Computed values

Q: What does DFT-PBE give for As1 I1 La1 Na1 (space group P4/mmm, #123)?
A: The a is 4.360 angstrom, the c-axis length is 6.657 angstrom, the crystal density is 4.772 g/cm3 and the avg. NN distance r_NN is 3.083 angstrom.

Q: What does DFT-PBE give for Mn2 O4 Sr1 (space group C2/c, #15)?
A: The G_Hill is 40.83 GPa, the isotropic Young's modulus in the Voigt–Reuss–Hill (VRH) scheme is 108.6 GPa, the largest local spin magnetic moment μ_spin is 2.949 μ_B, the ν_H is 0.329 and the longitudinal acoustic velocity (polycrystalline average) is 5.733 km/s.

Task: estimate the PET-OMat-S (machine-learned potential) result for ordered Ta₀.₂₅Nb₀.₇₅As₀.₅P₀.₅ (space group Pmm2, #25) (remark: without LO-TO splitting).
Answer: highest-frequency Γ mode without LO–TO splitting 363 1/cm

Task: estimate the PBE+SOC result for CdMnTe2 (space group P-3m1).
Answer: largest local spin magnetic moment μ_spin 4.232 μ_B

Q: What does PBE+U give for NaKMnF4 (space group I4mm)?
A: The net magnetic moment μ is 0.7 μB/atom.

Q: What does DFT-PBE give for a 2D sheet of S2 Se4 Ta3?
A: The avg. NN distance r_NN is 2.533 angstrom, the z_max − z_min of the atomic positions is 3.351 angstrom, the a is 5.992 angstrom, the lattice parameter b is 10.38 angstrom and the mean bond length between the Ta site and its 6 nearest neighbours is 2.568 angstrom.

Task: estimate the DFT-PBEsol result for Ir1 Pd1 Si1 (space group P6̄2m, #189).
Answer: DOS within ~0.2 eV of E_F 0.630 states/eV per atom

Q: What does DFT-PBEsol give for As1 Li1 O3 (space group R3̄c, #167) (remark: doubtful)?
A: The m_h* (harmonic average over directions) is 1.358 mₑ.

Q: What does PET-OMat-S (machine-learned potential) give for Fe3 O6 Te1 (space group R3, #146)?
A: The elastic constant C44 is 45.38 GPa, the ν_H is 0.317, the longitudinal acoustic velocity (polycrystalline average) is 5.803 km/s, the transverse elastic wave velocity in the polycrystal is 3.007 km/s and the elastic Debye temperature θ_D is 440.4 K.

Task: estimate the PET-MAD-S 1.6 (machine-learned potential) result for zinc-blende AlP (space group F4̄3m, #216).
Answer: average volume per atom 21 Å^3/atom

Task: estimate the DFT-PBE result for Ag1 Ga1 Se1 Te1 (space group P4/mmm, #123) (remark: without LO-TO splitting).
Answer: highest-frequency Γ mode without LO–TO splitting 152 1/cm

Task: estimate the DFT-PBEsol result for ordered Si₀.₅Sn₀.₅ (space group Pmma, #51) (remark: without LO-TO splitting).
Answer: highest-frequency Γ mode without LO–TO splitting 402 1/cm

Q: What does DFT-PBE give for C1 Ge2 Si3 (space group P3m1, #156) (remark: doubtful)?
A: The DOS within ~0.2 eV of E_F is 0.131 states/eV per atom.

Task: estimate the DFT-PBE result for ordered BaZr₀.₅Hf₀.₅O₃ (space group P4/mmm, #123) (remark: doubtful).
Answer: m_h* (harmonic average over directions) 1.211 mₑ

Q: What does r2SCAN+D3(BJ) give for ordered HgSe₀.₂₅Te₀.₇₅ (space group R3m, #160) (ε_[0001] = -0.5%, uniaxial)?
A: The calculated band gap is 0.0 eV.

Q: What does DFT-PBE give for C5 Ta1 Ti4 (space group R3̄m, #166) ((0001) biaxial strain, ε = +0.75%)?
A: The calculated band gap is 0.0 eV.

Q: What does SevenNet-0 (machine-learned potential) give for Ag6 In1 Sn1 (space group P4/mmm, #123) (ε_[001] = +2%, uniaxial)?
A: The elastic strain energy is 0.774 meV atom⁻¹ and the axial stress under uniaxial loading (tensile positive) is 0.658 GPa.

Task: estimate the LAK result for Cr3 Mn1 Si4 (space group R3, #146).
Answer: DOS within ~0.2 eV of E_F 0.514 states/eV per atom and spin polarization P close to the Fermi level 23.46 %

Q: What does PET-MAD-S 1.6 (machine-learned potential) give for ordered Cd₀.₇₅Zn₀.₂₅S (space group Pm, #6) ((001) biaxial strain, ε = -0.5%)?
A: The average volume per atom is 24 Å^3/atom.

Task: estimate the PBE0 result for O4 Si1 Ti1 (space group F4̄3m, #216) (lattice parameters set to HfSiO₄ values).
Answer: calculated band gap 5.9 eV

When unstrained PbTe (Fm-3m) is measured, the electronic permittivity is 32.8 (low temperature) and the refractive index is 5.63 (long-wavelength electronic limit).
Q: What does DFT (LDA) give for rock-salt PbTe ((110) biaxial strain, ε = -1.5%) (remark: doubtful)?
A: The average ε_∞ is 29.43 and the mean long-wavelength refractive index is 5.425.

Task: estimate the DFT-r2SCAN result for S5 Ta2 (space group Cmmm, #65).
Answer: DOS within ~0.2 eV of E_F 0.504 states/eV per atom

Q: What does DFT-r2SCAN give for Mo1 Ti1 (space group R3̄m, #166)?
A: The DOS within ~0.2 eV of E_F is 1.141 states/eV per atom and the avg. Fermi velocity v_F is 4.280 10⁵ m/s.

In experiments on Ir (Fm-3m), the volume is 14.15 Å³/atom (diffraction).
Q: What does DFT-PBE give for Ir?
A: The average volume per atom is 14 Å^3/atom.